Computed values

[GGA-PBEsol] Zn5Pd4Rh [P4/mmm], +2% uniaxial strain along [001]: volume = 14 Å³/atom
[HSE] Cu2SrO2 [I4_1/amd], +2% biaxial strain in the (100) plane: lattice constant c = 10.03 Å, density = 5.402 g/cm³, mean distance to the nearest neighbour = 1.983 Å, shortest distance from O to its first shell of neighbours = 1.849 Å, longest distance from O to its first shell of neighbours = 1.863 Å, strain normal to the (100) plane = -1.968 %; vs expt.: unstrained Cu2SrO2 (I41/amd): a = 5.48, c = 9.82 Å, density = 5.54 g/cm³ (single crystal, X-ray density, X-ray diffraction)
[r²SCAN] LiLa2RuO6 [P21/c], +2% uniaxial strain along [100]: volume = 12 Å³/atom; vs expt.: unstrained LiLa2RuO6 (P21/c): volume = 12.20 Å³/atom (diffraction)
[GGA-PBEsol] Au4Mo [C2/m], on the lattice of CrAu4: mean distance to the nearest neighbour = 2.796 Å, mean distance from the Mo site to its 12 nearest neighbours = 2.842 Å
[MS2] AlGa3SbAs3 [P3m1] (remark: doubtful: it includes the strain energy of another functional's geometry): formation energy = -0.3 eV/atom
[PET-MAD-S 1.6 (machine-learned potential)] CdPb4S2Se3 [R3m], at 2 GPa: volume = 26 Å³/atom
[LDA] Ga3LiCa [I-4m2], on the lattice of CaZnGa3: calculated band gap = 0.0 eV
[r2SCAN+D3(BJ)] C8H6I4 [P-1], at 1.5 GPa: calculated band gap = 2.4 eV
[r²SCAN] monoclinic Gd2O3 (remark: doubtful: it includes the strain energy of another functional's geometry): formation energy = -3.7 eV/atom; vs expt.: formation enthalpy = -1819.6 kJ/mol (monoclinic, 298 K)
[SevenNet-0 (machine-learned potential)] Al4InN2P3 [R3m]: shear modulus (Hill average) = 32.60 GPa, Young's modulus (Hill average) = 87.91 GPa, elastic constant C11 = 138.7 GPa, elastic constant C12 = 74.11 GPa, elastic constant C13 = 65.65 GPa, elastic constant C33 = 184.2 GPa
[r²SCAN] In5Ga2As2Sb5 [R3m], at 0.5 GPa: change in volume = -0.916 %
[GGA-PBEsol] RuAlO3 [R-3]: volume = 10 Å³/atom
[r2SCAN+rVV10] NiLiI4 [P2/m]: volume = 30 Å³/atom
[r²SCAN] RuMoNb6 [I4/mmm], +2.4% shear strain between [110] and [001]: calculated band gap = 0.0 eV
[r2SCAN+rVV10] Mo2SSe3 [P1]: volume = 21 Å³/atom
[HSE] HgAg4Ge2S7 [Cc]: calculated band gap = 1.7 eV